Calculated properties

Task: estimate the vdW-DF-cx result for a freestanding sheet of 1T-titanium ditelluride [P-3m1, No. 164] (3 monolayers).
Answer: work function 5.0 eV
As measured, TiTe2 (1T-CdI2 type, P-3m1) has a work function of 5.5 eV ((001) face, very-low-energy electron diffraction).

Task: estimate the rSCAN result for a film with its surfaces parallel to the (010) planes of TaW (parent-cubic {110} orientation, thickness of about 9 Å, with replacement of the outermost tantalum by niobium).
Answer: work function 4.8 eV

Task: estimate the GGA-PBEsol result for the (001) surface of AuCuSn2 [Pnnm] (6.4 Å film).
Answer: work function 4.5 eV

Task: estimate the r²SCAN result for the (010) surface of CoNiB [Ima2] (4.9 Å film) (remark: doubtful).
Answer: work function 4.2 eV

Task: estimate the WC result for a film with its surfaces parallel to the (100) planes of Si₂TiZr (ca. 8 Å thick, in the ordered crystal's own setting, outermost Ti sites occupied by Ta).
Answer: work function 3.9 eV

Task: estimate the GGA-PBEsol result for MnP-type platinum silicide(001) (14.8-Å-thick slab).
Answer: work function 4.8 eV
Experiment gives PtSi (Pnma) a work function of 5.4 eV (approximate mid-value of reported values).

Task: estimate the GGA-PBEsol result for the (001) surface of FeSi-type OsSi [P213] (4.7 Å film).
Answer: work function 5.1 eV

Task: estimate the PBE+D3(BJ) result for barium disilicide(11-20) [P6/mmm, No. 191] (16.4-Å-thick slab).
Answer: work function 3.1 eV

Q: What does r²SCAN give for the (11-20) surface of HfMoN2 [P-6m2] (7.4 Å film)?
A: The work function is 4.0 eV.

Q: What does r²SCAN give for CoFe₂Mn₂(100) [C2/m, No. 12] (11.5-Å-thick slab)?
A: The work function is 4.1 eV.

Task: estimate the GGA-PBE result for a (11-20) film of MoC (about 7 Å thick, with Si for the outermost C).
Answer: work function 4.9 eV

Q: What does GGA-PBE give for a film with its surfaces parallel to the (10-10) planes of molybdenum phosphide (thickness ≈ 8 Å, C substituted for the outermost P)?
A: The work function is 4.2 eV.

Q: What does GGA-PBE give for a (100) film of Na2Au3 (about 7 Å thick, with Ni for the outermost Au)?
A: The work function is 3.5 eV.

Q: What does GGA-PBE give for cubic titanium disulfide(001) (7.2-Å-thick slab)?
A: The work function is 5.7 eV.

Task: estimate the GGA-PBEsol result for HfO₄Sn(010) [Cmmm, No. 65] (3.4-Å-thick slab).
Answer: work function 5.9 eV

Q: What does GGA-PBEsol give for Cu₅Ni(100) [C2/m, No. 12] (6.1-Å-thick slab)?
A: The work function is 5.0 eV.